formula & space group & case & theory & remark & result & experiment \\
\hline
indium monosulfide & - & 2D slab, bilayer, one layer rotated by 180°, S at the hollow site & PBE0@PBE & - & computed band gap 2.7 eV & - \\
BiSbSeTe$_{2}$ & - & 2D slab, bilayer, one layer rotated by 180°, Te directly above Sb & r2SCAN+rVV10 & - & computed band gap 0.7 eV & - \\
PtSSe & - & 2D slab, bilayer, parallel stacking, Se over Se & PBE+D3(BJ) & - & lattice constant a 3.643 Å; mean distance to the nearest neighbour 2.445 Å; height between the outermost atoms 7.415 Å; spacing of the two layers' centres 4.868 Å & - \\
GaSe & - & sheet & DFT (LDA) & - & ionization energy 6.0 eV & - \\
MoSeTe & - & 2D slab, bilayer, one layer rotated by 180°, Te directly above Mo & revPBE & doubtful & ionization energy 5.4 eV & - \\
Mg$_{6}$SSe$_{5}$ & Cm & - & PET-OMat-S (machine-learned potential) & - & volume 26 Å³/atom & - \\
Pb2SSe & P3m1 & - & DFT (PBEsol) & - & volume 27 Å³/atom & - \\
VGeSi & F222 & - & SevenNet-l3i5 (machine-learned potential) & - & bulk modulus 172 GPa & - \\
BaAgAs & P6$_{3}$/mmc & - & PBE+rVV10L & - & volume 28 Å³/atom & volume 27.32 Å³/atom (diffraction) \\
HfZrTi$_{2}$Si$_{4}$ & Pm & periodic 1/1 multilayer & LAK & doubtful: it includes the strain energy of another functional's geometry & energy of formation -0.7 eV/atom & - \\
ZrSeTe & - & 2D slab, bilayer, one layer rotated by 180°, Se directly above Zr & DFT (r2SCAN) & doubtful & work function 5.0 eV & - \\
HfZrTaNbS$_{8}$ & Pm & periodic 2/2 multilayer & PBE+D3(BJ) & - & density of states within about 0.4 eV of the Fermi level 0.368 states/eV per atom & - \\